According to LDA, T2-W₅B₂Si (remark: doubtful: it includes the strain energy of another functional's geometry) has a formation energy from the elements of -0.31 eV atom⁻¹.

At the GGA-PBE level, HfZrSi2O8 in Amm2 shows a computed min. direct gap of 3.035 eV.

According to GGA-PBE, Pr₃Ni₃Pb₄ in No. 220 has a formation energy from the elements of -0.36 eV atom⁻¹.

At the GGA-PBEsol level, an ultrathin sheet of HfSSe (uniaxial strain of +3.2% parallel to the shortest primitive vector, no Poisson relaxation) shows a lowest q = 0 optical phonon frequency ν_opt (minus sign if imaginary) of 103.1 1/cm.

At the GGA-PBEsol level, CdTiO₃ in No. 155 shows a V/N of 11.8 Å³ per atom. Measurements on CdTiO3 (Pna21) find a volume of 11.03 Å³/atom (diffraction).

At the AM05 level, PdAl in No. 166 (constrained to the AuAl lattice) shows an average DOS within approximately ±0.2 eV of the Fermi level of 0.348 states/eV per atom and an average vF of 8.522 10⁵ m/s.

At the GGA-PBEsol level, YAlSc₈Ga₂N₁₂ in No. 12 (remark: doubtful: the gap is so narrow that the bands may be inverted) shows a CBM effective mass of 0.22 m_e.

According to GGA-PBEsol, Mo3CB2 in Amm2 has a formation energy from the elements of -0.09 eV atom⁻¹.

According to GGA-PBEsol, Ba2TiSnO6 in P4/mmm (-1.5% biaxial strain in the (001) plane, other dimensions held) (remark: doubtful) has an energy relative to the unstrained structure of 8.194 meV atom⁻¹.

At the WC level, an ultrathin sheet of FePTe₃ (in-plane uniaxial ε = +2%, ⊥ shortest lattice translation) shows a computed band gap of 0.00 eV.

According to r²SCAN, A15 Nb₃Ir (+1.2% equibiaxial strain in (001)) has an energy relative to the unstrained structure of 6.879 meV atom⁻¹ and a mean in-plane stress σ∥ (positive = tensile) of 5.701 GPa.

According to SevenNet-l3i5 (machine-learned potential), Al₃As₂Sb in No. 20 has a formation energy from the elements of -0.36 eV atom⁻¹.

At the GGA-PBEsol level, CuPt-ordered In2PAs in R3m (+1% uniaxial strain along [0001]) (remark: without LO-TO splitting) shows an ω_max(Γ) of 297 1/cm.

According to GLLB-SC, W₂SSeTe₂ in No. 156 (+1.5% equibiaxial strain in (0001)) has a computed min. direct gap of 1.014 eV.

At the GGA-PBE level, Sr₃Hf₂NbO₉ in No. 123 shows a V/N of 13.9 Å³ per atom.

At the RPBE level, K₂Zn₃P₂Br₂ in No. 46 (+4.5% shear, axes [001] and [100]) shows a computed band gap of 2.46 eV.